First-principles data

MgCu2WN4 (space group No. 121) (+3% axial strain in the [100] direction) was studied in HSE06, where its density of states within about 0.2 eV of the Fermi level equals 0.427 states/eV per atom.

BaNiGe2 (space group No. 63) was studied in HSE06, where its density of states within about 0.2 eV of the Fermi level equals 0.460 states/eV per atom.

Within PBEsol, HfZrTi2N4 (space group No. 160) is found to have a density of states within about 0.2 eV of the Fermi level of 0.337 states/eV per atom.

InGaSSe2 (space group No. 156) was studied in r2SCAN, where its density of states within about 0.2 eV of the Fermi level equals 0.115 states/eV per atom.

Within WC, MnPdN2 (space group No. 122) (remark: doubtful: the cell's symmetry or starting geometry may have kept it from a lower structure) is found to have a density of states within about 0.2 eV of the Fermi level of 0.792 states/eV per atom.

Within TPSS, Ag2NiAu (space group No. 123) (under 1.5 GPa pressure) (remark: doubtful: the average over energy may be far from the value at the Fermi level itself, and can even change the other way) is found to have a density of states within about 0.2 eV of the Fermi level of 0.632 states/eV per atom.

Within LDA, half-Heusler LiInSn is found to have a density of states within about 0.2 eV of the Fermi level of 0.067 states/eV per atom.

VNbFe4 (space group No. 216) (constrained to the VReFe4 lattice) was studied in PBEsol (remark: doubtful), where its density of states within about 0.2 eV of the Fermi level equals 1.201 states/eV per atom, its spin polarisation near the Fermi level equals 5.35 %, its shear modulus (Hill average) equals 133.3 GPa, its Young's modulus (Hill average) equals 347.9 GPa, its elastic constant C11 equals 456.0 GPa and its elastic constant C12 equals 218.7 GPa.

Mg3Pd4Ga2 (space group No. 164) was studied in r²SCAN-L, where its density of states within about 0.2 eV of the Fermi level equals 0.365 states/eV per atom.

Ta2SiC (space group No. 194) was studied in rVV10, where its density of states within about 0.2 eV of the Fermi level equals 0.330 states/eV per atom.

Within HSE06, CeNiCd (space group No. 189) is found to have a density of states within about 0.2 eV of the Fermi level of 0.826 states/eV per atom.

SmCuGe (space group P4/nmm) was studied in PBEsol (remark: not the ground state), where its density of states within about 0.2 eV of the Fermi level equals 3.519 states/eV per atom, its spin polarisation near the Fermi level equals 86.73 % and its largest spin moment on one atom equals 5.540 μB.

Ni3AgCu2 (space group No. 156) was studied in r2SCAN, where its density of states within about 0.2 eV of the Fermi level equals 0.776 states/eV per atom, its spin polarisation near the Fermi level equals -57.32 % and its largest spin moment on one atom equals 0.744 μB.

Cr2Ga2Se5 (space group No. 164) was studied in LDA, where its density of states within about 0.2 eV of the Fermi level equals 0.485 states/eV per atom, its shear modulus (Hill average) equals 21.48 GPa, its Young's modulus (Hill average) equals 54.86 GPa, its elastic constant C11 equals 83.31 GPa, its elastic constant C12 equals 27.45 GPa and its elastic constant C13 equals 21.16 GPa.

Within r2SCAN, Sc3As2Se (space group No. 164) (+1.5% strain along [11-20], no Poisson relaxation) is found to have a density of states within about 0.2 eV of the Fermi level of 0.289 states/eV per atom, an energy relative to the unstrained cell of 2.197 meV/atom and a uniaxial stress, positive in tension of 2.403 GPa.

In experiments on Mn3Ge (P63/mmc), the ordered moment is 2.5 μB (for Mn, roughly, at 100 K, by neutron diffraction, on a powder). Within EV93, Mn3Ge (space group P63/mmc) is found to have a density of states within about 0.2 eV of the Fermi level of 0.832 states/eV per atom, a spin polarisation near the Fermi level of 16.83 % and a largest spin moment on one atom of 1.628 μB.